{"formula": "Nb5Si3", "sg": "No. 140", "measured": "volume 15.91 Å³/atom (diffraction)", "xc": "PET-MAD (a learned potential that was trained on r²SCAN), at its own relaxed structure and not DFT's", "average volume per atom [A^3/atom]": 16.1}
{"formula": "yellow ClIn", "measured": "volume 29.56 Å³/atom (diffraction)", "xc": "BEEF-vdW", "average volume per atom [A^3/atom]": 33.8}